1. Ge9Si (I-4m2), shear strain of +0.75% between the [100] and [001] directions: GFN1-xTB (tight binding) energy relative to the unstrained cell 0.172 meV/atom, shear stress 0.303 GPa
2. brucite-type FeH2O2: r²SCAN+rVV10 net moment 0.8 μB/atom
3. NaLiNb2O6 (R3), -3% uniaxial strain along [0001]: SevenNet-0 (machine-learned potential) energy relative to the unstrained cell 4.943 meV/atom, uniaxial stress, positive in tension -4.375 GPa
4. FeMnNi3Pd3 (P-4m2), uniaxially strained by +0.5% along [110]: GGA-PBE lattice constant a 3.741 Å, lattice constant c 7.524 Å, density 9.558 g/cm³, mean distance to the nearest neighbour 2.624 Å, shortest distance from Ni to its first shell of neighbours 2.614 Å, longest distance from Ni to its first shell of neighbours 2.678 Å
5. rock-salt ZnTe (Fm-3m): PET-OMat-S (machine-learned potential) (remark: without LO-TO splitting) top optical phonon 42 cm-1; vs measured: ZnTe (zinc blende, F-43m): highest zone-centre phonon 177 cm⁻¹ (single crystal, 300 K, off-resonance Raman)
6. SrLaPd4As4 (C2/m): SevenNet-l3i5 (machine-learned potential) energy of formation -0.9 eV/atom
7. Hf3S8V (P2/m): LDA (VWN) density of states within about 0.4 eV of the Fermi level 0.318 states/eV per atom, spin polarisation near the Fermi level 64.04 %, largest spin moment on one atom 0.971 μB
8. CdHg3MgSe5 (Imm2): PET-OMat-S (machine-learned potential) volume 30 Å³/atom
9. PtNi2 (C2/m): MACE-MPA-0 (machine-learned potential) volume 13 Å³/atom
10. Cd3HgSTe3 (Pm), (100) in-plane biaxial strain of +1%: r²SCAN calculated band gap 0.2 eV
11. O5SnW (Pmn2_1), uniaxially strained by -1.2% along [001]: PET-OMat-S (machine-learned potential) volume 14 Å³/atom
12. rock-salt titanium carbide (Fm-3m): GGA-PBEsol density of states within about 0.2 eV of the Fermi level 0.150 states/eV per atom, mean Fermi velocity 5.668 10⁵ m/s